First-principles data

Calculations on Mg2Ga [P-62m] with PBEsol+D3 (remark: doubtful: it includes the strain energy of another functional's geometry) yield a heat of formation of -0.18 eV atom⁻¹. In experiments on Mg2Ga (P-62c), the formation enthalpy is -35.1 kJ/mol, or -0.12126 eV/atom (referred to solid Mg and solid Ga). Calculations on hexagonal RhRu5 [P-62m] with PET-MAD-S 1.6 (machine-learned potential) yield a heat of formation of 0.00 eV atom⁻¹. With DFT-r2SCAN, we obtain for Ga3AlN3P [P3m1] a heat of formation of -0.62 eV atom⁻¹. Calculations on monoclinic PbZnBeTe3 [Cc] with DFT-r2SCAN yield a heat of formation of -0.39 eV atom⁻¹. With DFT (LDA), we obtain for tetragonal NaAuF4 (sodium tetrafluoroaurate(III)) [I4/mcm] (remark: doubtful: it includes the strain energy of another functional's geometry) a heat of formation of -1.88 eV atom⁻¹. With DFT-r2SCAN, we obtain for monoclinic In4O5Te [C2/m] a heat of formation of -1.18 eV atom⁻¹. With DFT-HSE06, we obtain for Gadox (Gd2O2S) a heat of formation of -3.28 eV atom⁻¹. Experiment gives it a formation enthalpy of -1744 kJ/mol, or -3.615 eV/atom (powder, average of compiled experimental values). With DFT (LDA), we obtain for rhombohedral In4BP5 [R3m] (remark: doubtful: it includes the strain energy of another functional's geometry) a heat of formation of 0.01 eV atom⁻¹. Calculations on cubic RhIrScMg [F-43m] with revTPSS (remark: doubtful: it includes the strain energy of another functional's geometry) yield a heat of formation of -0.67 eV atom⁻¹. Calculations on triclinic AlGe [P-1] with DFT-r2SCAN yield a heat of formation of 0.05 eV atom⁻¹. With DFT-HSE06, we obtain for rhombohedral InCdCaNaBr6 [R3] a heat of formation of -1.46 eV atom⁻¹. With DFT-r2SCAN, we obtain for Ti3InN [Pmmm] a heat of formation of -1.00 eV atom⁻¹. With DFT (LDA), we obtain for rhombohedral PbSnScLiO6 [R3] (remark: doubtful: it includes the strain energy of another functional's geometry) a heat of formation of -2.30 eV atom⁻¹. Calculations on CaSnO3 [Imma] with DFT-r2SCAN yield a heat of formation of -2.47 eV atom⁻¹. Calculations on trigonal ordered ZnSe0.125Te0.875 [P3m1] with AM05 (remark: doubtful: it includes the strain energy of another functional's geometry) yield a heat of formation of -0.43 eV atom⁻¹. Calculations on SnS2 [I-42d] with DFT-r2SCAN yield a heat of formation of -0.42 eV atom⁻¹. As measured, SnS2 (berndtite, P-3m1) has a formation enthalpy of -40 kcal/mol.